Calculated properties

crystal  symmetry  case  method  remark  result  experiment
rhombohedral SnHfO3  R-3  two-dimensional crystal, 2-layer  HSE06@PBE  -  calculated energy band gap 3.5 eV  -
HfZr  P-6m2  neutral Hf vacancy, 36-atom cell, Zr-rich  DFT (PBE)  -  formation enthalpy 2.2 eV  -
monoclinic Ba3HfTi2O9  Cm  -  DFT (PBEsol)  -  lattice parameter along the a axis 9.906 Å; b-axis length 5.711 Å; lattice parameter c 7.003 Å  -
PtPdSi2  Pmn21  -  DFT (PBEsol)  -  average DOS within approximately ±0.4 eV of the Fermi level 0.263 states/eV per atom  -
alpha-germanium(111)  -  H-terminated 16.6 Å slab  HSE06 hybrid DFT  -  calculated E_g (direct) 0.840 eV  -
Zr2PtNi  Amm2  -  PET-OMat-S (machine-learned potential)  -  wavenumber of the lowest-lying optical phonon at the Brillouin zone centre (negative if imaginary) 115.4 1/cm  -
tetragonal Pb4Al2TaNbO12  I4/mmm  neutral oxygen vacancy (VO) (next to 1 Al and 1 Nb), 40-atom supercell, elemental reference states  SevenNet-0 (machine-learned potential)  -  formation enthalpy 4.2 eV  -
monoclinic KRb5F6  C2/m  -  DFT (PBEsol)  doubtful  direction-averaged hole mass m_h (harmonic mean) 2.777 m0  -
cubic SrCaTi2O6  Fm-3m  -  DFT-LDA  -  Hill-averaged shear modulus G_H 121.7 GPa; aggregate Young's modulus Y (VRH) 304.3 GPa  -
monoclinic Al4N3P  Pm  silicon replacing nitrogen (SiN) (site 1 of 3), at a (001) biaxial strain of +1.5% (ordered structure's axes), site fraction 1/12  HSEsol  doubtful  net magnetic moment of the simulation cell (spin only) 0.500 Bohr magnetons; maximum site-projected spin moment 0.089 Bohr magnetons  -
CsCdBr3  P63/mmc  Au substituting for Cd, 1 in 6  DFT (PBEsol)  -  lattice parameter along the a axis 7.583 Å; lattice parameter c 6.755 Å; ⟨d_NN⟩ (dopant site, 6-fold coordination) 2.775 Å; change in cell volume per atom 0.158 %  -
monoclinic copper germanium sulfide(010)  Cc  11.1-Å-thick slab  r2SCAN meta-GGA  doubtful: it includes the strain energy of another functional's geometry  surface energy 0.5 J m-2  -
Y2Si3N4O3 melilite(100)  -  11.5-Å-thick slab  LAK  -  electron affinity 2.7 eV  -
Ir2PtNiSi4  Pm  -  DFT (PBEsol)  doubtful: it includes the strain energy of another functional's geometry  formation energy -0.7 eV per atom  -
orthorhombic Co2NiSi6(100)  Immm  3.8-Å-thick slab  BLYP  doubtful: it includes the strain energy of another functional's geometry  surface energy 1.0 J m-2  -
orthorhombic titanium orthosilicate (TiSiO4)  Pmn2_1  -  DFT (PBE)  -  average volume per atom 9 Å³ per atom  -
trigonal ordered AlAs0.5P0.5(11-20)  P3m1  11.9-Å-thick slab  DFT (PBE)  -  ionization potential (IP) 5.5 eV  -
brookite TiO2  Pbca  (010) surface, 4.6 Å film  DFT-LDA  doubtful: it includes the strain energy of another functional's geometry  surface energy 1.0 J m-2  TiO2 (brookite, Pbca): mean surface energy = 1 J/m² (calorimetry)
epsilon-indium sulfide  -  -  DFT (PBE)  -  average volume per atom 23 Å³ per atom  volume = 21.83 Å³/atom (diffraction)
rhombohedral V2MnCoSb2(11-20)  R3m  8.3-Å-thick slab  DFT-LDA  doubtful  ionization potential (IP) 4.3 eV  -
hexagonal MoSSe  P6_3mc  two-dimensional crystal, 1 ML  PBE+D3(BJ)  doubtful  ionization potential (IP) 5.2 eV  -
trigonal HfTa2C3  P-3m1  neutral tantalum vacancy (VTa) (site 2 of 3), simulation box of 48 atoms  DFT (PBEsol)  -  mean radial displacement of the defect's first coordination shell (positive outward) 0.038 Å; max. displacement of host atoms 0.072 Å  -
rhombohedral CsKGe2I6  R3m  -  PET-OMAD-S (machine-learned potential)  -  formation energy -0.9 eV per atom  -
monoclinic ordered Zr0.25Ti0.75S2  Cm  -  r2SCAN meta-GGA  doubtful: it includes the strain energy of another functional's geometry  formation energy -1.4 eV per atom  -